Simulation summary

Compound	Space group	System	Method	Remark	Calculated VBM–CBM gap [eV]	experimental value
PdS2	Pbca, No. 61	-	optB86b-vdW	-	0.00	band gap = 0.7 eV
TiNbAlC	P-6m2, No. 187	0% unlike-species pairs, P-6m2 ordering	DFT (PBEsol)	-	0.00	-
bütschliite K2CaC2O6	-	-	PBE0@PBE	-	7.30	-
CsCdSb	P4/nmm, No. 129	-	HSE06 hybrid DFT	-	0.00	-
CdS	P63mc	at 3 GPa	DFT (PBEsol)	-	1.00	CdS (phase not stated) at ambient pressure: band gap = 2.42 eV (direct, bulk)
WMoO6	-	ultrathin sheet, in-plane ε_xx = ε_yy = +2%	HSE06 hybrid DFT	-	2.85	-
Sc2CuS3Se	P-6m2, No. 187	+1.5% [11-20] uniaxial strain	DFT-LDA	-	0.00	-
post-perovskite Ga2O3	-	-	WC	-	1.39	Ga2O3 (C2/m): band gap = 4.8 eV (approximate)
PbMg2Se3	P-3m1, No. 164	-	HSE06 hybrid DFT	-	1.63	-
K2TaNbO6	R3m	+3% biaxial strain in the (0001) plane	PW91	-	2.36	unstrained KTa0.5Nb0.5O3 (alloy): band gap = 3.6 eV
KMgLaTeO6	F-43m, No. 216	-	PBE0@PBE	-	4.81	-
Sr2OI2	Cmmm, No. 65	-	HSE06@PBE	-	3.37	-
Sn3Ge3Si4	Imm2, No. 44	uniaxial [010] strain of +1.5%, laterally clamped	r²SCAN+rVV10	-	0.00	-
AlGaNSb	Pc	-	PBEsol+D3(BJ)+SOC	-	0.00	-
NaCl-type CaTe	-	-	revPBE	-	1.64	optical gap = 4.1 eV
CrCl3	-	sheet, on the lattice of CrBr3	HSEsol	-	3.57	-
SnMgO2	-	ultrathin sheet, constrained to the SnCdO2 lattice	HSE06@PBE	-	3.15	-
HfTiO4	R-3m, No. 166	-	HSE06 hybrid DFT	-	2.99	HfTiO4 (orthorhombic, Pbcn): optical gap = 3.42 eV (nanostructure, nanocrystalline sputtered film, allowed indirect transition, optical transmission)
CdSnS2	R3m	+0.75% uniaxial strain along [1-100]	r²SCAN+rVV10	-	0.74	-
ZrGe4SiN8	R3m	-	DFT (PBEsol)	-	1.82	-
Ge3Sn3N8	Cc	-	HSE06 hybrid DFT	-	2.23	-
Ti3Pd4NiSi8	Pm, No. 6	-1.5% [100] uniaxial strain	DFT (PBE)	-	0.00	-
Pd2Si	P63/mmc	at 6 GPa	AM05	-	0.00	Pd2Si (P-62m) at ambient pressure: band gap = 0 eV (a metal, no gap)
β-Y2Si2O7	-	+1.5% [010] uniaxial strain	GW (G0W0@PBE)	-	6.80	-
Pb3Se2Te	P-3m1, No. 164	-1.5% (0001) biaxial strain	DFT (PBEsol)	doubtful: the gap is so narrow that the bands may be crossed or inverted	0.07	-
FeRhNi2	P3m1	-	PW91	-	0.00	-
cubic GeTe	Fm-3m, No. 225	-	GW (G0W0@PBE)	doubtful: the gap is so narrow that the bands may be crossed or inverted	0.12	GeTe (amorphous): optical gap = 0.5 eV (300 K, photon energy where absorption coefficient is 100 cm-1, optical absorption)
cubic PbTiO3	Pm-3m	started as Pmmm	PBE0	-	3.46	-
monoclinic CoGe	C2/m, No. 12	shear strain of +4.5% between the [010] and [100] directions	r2SCAN meta-GGA	-	0.00	unstrained CoGe (P213): band gap = 0 eV (metallic, no gap)
rock-salt NaCl	-	uniaxial [111] strain of +3%, laterally clamped	GW (G0W0@PBE)	-	7.95	unstrained NaCl (Fm-3m): band gap = 8.6 eV (298 K)
rock-salt MgS	Fm-3m	-1% uniaxial strain along [001]	WC	-	2.55	-
ScInN2	R-3m, No. 166	+3% (11-20) biaxial strain	HSE06+SOC	-	2.72	-